Calculated properties

| crystal | symmetry | system | measured | method | mean atomic volume [Å³ per atom] |
|---|---|---|---|---|---|
| trigonal barium nickel tantalate (Ba₃NiTa₂O₉) | P-3m1, trigonal | - | volume = 13.53 Å³/atom (diffraction) | GGA-PBE | 13.8 |
| cubic K2SnBr6 | Fm-3m | - | - | rev-vdW-DF2 | 32.5 |
| cubic LaNi₄Si₁₂ | Im-3, cubic | spin-restricted | - | r²SCAN | 15.4 |
| hexagonal argentic oxide (AgO) | P6₂22, hexagonal | spin-restricted | AgO (C2/c): volume = 13.33 Å³/atom (diffraction) | r²SCAN | 13.0 |
| rhombohedral CuOsO₂ | R-3m, rhombohedral | spin-restricted | - | r²SCAN | 12.3 |
| orthorhombic NaLaGe | Pnma, orthorhombic | - | - | r²SCAN | 27.2 |
| Li3Tl2F7 | R3m | - | - | r²SCAN | 13.7 |
| tetragonal Mn₅B₂P | I4/mcm, tetragonal | - | - | GGA-PBE | 9.7 |
| monoclinic TlPbP₂Se₆ | Pc, monoclinic | - | - | r²SCAN | 26.8 |
| orthorhombic BaLaSb₃ | Fmmm, orthorhombic | - | - | GGA-PBE | 35.0 |
| monoclinic CuPtSbS₃ | P2₁, monoclinic | - | - | r²SCAN | 18.9 |
| triclinic Ag₃V₂F₁₄ | P-1, triclinic | - | - | r2SCAN+U | 15.1 |
| rhombohedral GeAsTe | R-3m, rhombohedral | - | - | r2SCAN+rVV10 | 25.7 |
| monoclinic Ce₂Ti₇N₁₁ | C2/m, monoclinic | - | - | GGA-PBE | 10.8 |
| orthorhombic ErAlSi | Cmcm, orthorhombic | - | - | r²SCAN | 19.0 |
| TlAcSe2 | P63/mmc | - | - | r2SCANh | 34.7 |
| rhombohedral Ba₃Ni₂NbO₉ | R3m, rhombohedral | - | - | r2SCAN+U | 13.8 |
| MnHfO3 | R-3 | - | - | r2SCAN+U | 12.2 |
| monoclinic BaZrB₂O₆ | C2, monoclinic | - | BaZrB2O6 (R3c): volume = 13.07 Å³/atom (diffraction) | r²SCAN | 11.1 |
| monoclinic titanium(II) oxide | C2/m, monoclinic | - | volume = 10.80 Å³/atom (diffraction) | GGA-PBE | 10.8 |
| rhombohedral TlYTe₂ | R-3m, rhombohedral | - | - | HSE | 34.9 |
| rhombohedral Li₁₅Al₂Si₃ | R3m, rhombohedral | - | - | GGA-PBE | 15.3 |
| Cu2ZrTe3 | C2/m | - | - | r²SCAN | 25.4 |
| cubic BaAl₂ | Fd-3m, cubic | - | - | r²SCAN | 25.6 |
| orthorhombic Rb₅Co₂O₇ | Fmm2, orthorhombic | - | - | r2SCAN+U | 22.0 |
| monoclinic MnCl₂·2H₂O | C2/m, monoclinic | - | volume = 13.22 Å³/atom (diffraction) | r2SCAN+rVV10 | 12.5 |
| tetragonal ZrOTe | P4/nmm, tetragonal | - | - | r2SCAN+rVV10 | 19.9 |
| orthorhombic CaBiOCl₃ | Cmmm, orthorhombic | - | - | r2SCAN+rVV10 | 23.6 |
| monoclinic FeNbV₂O₈ | P2/m, monoclinic | - | - | r2SCAN+U | 10.6 |
| tetragonal Ti₂Ni₃ | I4/mmm, tetragonal | - | - | r²SCAN | 12.6 |
| RbVCl3 | P63/mmc | - | volume = 25.77 Å³/atom (diffraction) | r2SCAN+U+rVV10 | 25.2 |
| orthorhombic KCa₂InBr₆ | Amm2, orthorhombic | - | - | r2SCAN+rVV10 | 31.5 |